Benchmark for C7H11NO4S (P-1)

Volume: calculated: r2SCAN+rVV10 8.81 Å³/atom | expt.: 9.32 Å³/atom (296 K, diffraction)